Calculated properties

We ran PBE+D2 on AlN (space group Fm-3m) and found that its computed band gap is 4.53 eV. Measurements on AlN (2H, P63mc) find a band gap of 6.2 eV (direct).
When WC-type NbN (space group P-6m2) ((0001) biaxial strain, ε∥ = -2.4%, ε⊥ = 0) is calculated with DFT (r2SCAN), the computed band gap is 0.00 eV. Measurements on unstrained NbN (Fm-3m) find a band gap of 0 eV (a metal, no gap).
We ran hybrid DFT (HSE06) on VCoSi (space group F-43m) and found that its computed band gap is 1.42 eV.
When Tl2Y2S3O (space group Pm) (-2% biaxial strain in the (001) plane) is calculated with DFT (PBE), the computed band gap is 1.26 eV.
We ran DFT (r2SCAN) on HfZrTi2O8 (space group P422) (-4.5% uniaxial strain along [110], other dimensions held) and found that its computed band gap is 3.41 eV.
We ran BLYP on δ-Al3Pd2 and found that its computed band gap is 0.00 eV.
We ran DFT (PBE) on ScVSi2 (space group Pmma) (under 5 GPa pressure) and found that its computed band gap is 0.00 eV.
When a 2D slab of RuFeBr6 (strained +0.8% along both in-plane axes) is calculated with hybrid DFT (HSE06) (remark: doubtful), the computed band gap is 0.00 eV.